Computed values

compound & symmetry & experiment & functional & remark & result \\
\hline
ordered InGa$_{0.5}$Al$_{0.5}$Se$_3$ & P$\bar{6}$m2 & - & SevenNet-l3i5 (machine-learned potential) & - & shear modulus (Hill average) 15.41 GPa; Young's modulus (Hill average) 42.05 GPa; elastic constant C11 77.43 GPa; elastic constant C12 60.10 GPa; elastic constant C13 33.69 GPa; elastic constant C33 66.44 GPa \\
MgCd$_2$SeTe$_2$ & P3m1 & - & DFT-r2SCAN & - & shear modulus (Hill average) 14.57 GPa; Young's modulus (Hill average) 39.24 GPa; elastic constant C11 66.14 GPa; elastic constant C12 32.74 GPa; elastic constant C13 29.04 GPa \\
Ca$_2$Bi & I4/mmm & - & PET-MAD-S 1.6 (machine-learned potential) & - & shear modulus (Hill average) 24.93 GPa; Young's modulus (Hill average) 59.04 GPa; elastic constant C11 58.61 GPa; elastic constant C12 13.36 GPa; elastic constant C13 13.92 GPa; elastic constant C33 84.51 GPa \\
ordered YGa$_{0.75}$Al$_{0.25}$N$_2$ & P$\bar{4}$ & - & PET-MAD-S 1.6 (machine-learned potential) & - & shear modulus (Hill average) 56.59 GPa; Young's modulus (Hill average) 149.9 GPa; elastic constant C11 269.4 GPa; elastic constant C12 100.7 GPa; elastic constant C13 127.5 GPa; elastic constant C33 131.9 GPa \\
Ga3ScO6 & R3 & - & MACE-MPA-0 (machine-learned potential) & - & shear modulus (Hill average) 74.68 GPa; Young's modulus (Hill average) 197.0 GPa; elastic constant C11 317.4 GPa; elastic constant C12 155.6 GPa; elastic constant C13 108.8 GPa; elastic constant C33 265.7 GPa \\
B$_3$Al$_3$P$_5$As & Pmm2 & - & MACE-MPA-0 (machine-learned potential) & - & shear modulus (Hill average) 40.81 GPa; Young's modulus (Hill average) 104.5 GPa; Poisson's ratio (Hill average) 0.281; Vickers hardness (empirical estimate) 6.163 GPa; longitudinal speed of sound in a polycrystal 6.754 km/s; transverse speed of sound in a polycrystal 3.731 km/s \\
NiZnPb2 & P-3m1 & - & PET-OMat-S (machine-learned potential) & - & shear modulus (Hill average) 22.03 GPa; Young's modulus (Hill average) 58.62 GPa; elastic constant C11 81.25 GPa; elastic constant C12 37.46 GPa; elastic constant C13 43.46 GPa; elastic constant C33 115.7 GPa \\
La & Im-3m & La (P63/mmc): Young's modulus = 37.7 GPa, Poisson's ratio = 0.288 (derived from other measured elastic data), transverse speed of sound = 1.5 km/s, Debye temperature = 150 K (compiled low-temperature limit); La (hexagonal, P63/mmc): longitudinal speed of sound = 2770 m/s (293 K); La (α, dhcp, P63/mmc): shear modulus = 14.3 GPa & CHGNet 0.3.0 (machine-learned potential) & doubtful: the cell is unstable against strain in DFT & shear modulus (Hill average) 6.85 GPa; Young's modulus (Hill average) 18.12 GPa; Poisson's ratio (Hill average) 0.323; longitudinal speed of sound in a polycrystal 2.063 km/s; transverse speed of sound in a polycrystal 1.055 km/s; elastic Debye temperature 105.2 K \\
TiMo$_3$C$_4$ & C2/m & - & PET-OMAD-S (machine-learned potential) & - & shear modulus (Hill average) 152.0 GPa; Young's modulus (Hill average) 391.4 GPa; Poisson's ratio (Hill average) 0.287; longitudinal speed of sound in a polycrystal 8.024 km/s; transverse speed of sound in a polycrystal 4.384 km/s; elastic Debye temperature 674.0 K \\
Mo$_6$BC$_3$ & Amm2 & - & PET-OMAD-S (machine-learned potential) & - & shear modulus (Hill average) 115.2 GPa; Young's modulus (Hill average) 308.2 GPa; Poisson's ratio (Hill average) 0.338; longitudinal speed of sound in a polycrystal 7.040 km/s; transverse speed of sound in a polycrystal 3.483 km/s; elastic Debye temperature 525.2 K \\
Sr2TiPbO6 & P4/mmm & - & SevenNet-0 (machine-learned potential) & - & shear modulus (Hill average) 74.96 GPa; Young's modulus (Hill average) 188.7 GPa; elastic constant C11 249.0 GPa; elastic constant C12 67.97 GPa; elastic constant C13 70.28 GPa; elastic constant C33 257.1 GPa \\
GeSc$_2$Te$_4$ & Cmme & - & SevenNet-0 (machine-learned potential) & - & shear modulus (Hill average) 21.01 GPa; Young's modulus (Hill average) 53.61 GPa; highest zone-centre vibration of the computed cell 187.9 cm⁻¹; energy relative to the I-4m2 order 6.858 meV/atom \\
Ta6HfC7 & Immm & - & PET-OMAD-S (machine-learned potential) & - & shear modulus (Hill average) 158.7 GPa; Young's modulus (Hill average) 404.0 GPa; Poisson's ratio (Hill average) 0.273; longitudinal speed of sound in a polycrystal 5.935 km/s; transverse speed of sound in a polycrystal 3.318 km/s; elastic Debye temperature 493.1 K \\
Sn$_7$Si$_5$ & Cm & - & SevenNet-0 (machine-learned potential) & - & shear modulus (Hill average) 13.36 GPa; Young's modulus (Hill average) 36.71 GPa; Poisson's ratio (Hill average) 0.374; Vickers hardness (empirical estimate) 2.017 GPa; longitudinal speed of sound in a polycrystal 3.773 km/s; transverse speed of sound in a polycrystal 1.693 km/s \\
KLaHfO4 & P4/nmm & - & DFT-PBEsol & - & shear modulus (Hill average) 43.99 GPa; Young's modulus (Hill average) 114.2 GPa; elastic constant C11 178.7 GPa; elastic constant C12 33.01 GPa; elastic constant C13 74.68 GPa \\
CoAgSn$_2$ & Pmn2$_1$ & - & PET-OMat-S (machine-learned potential) & - & shear modulus (Hill average) 15.41 GPa; Young's modulus (Hill average) 42.82 GPa \\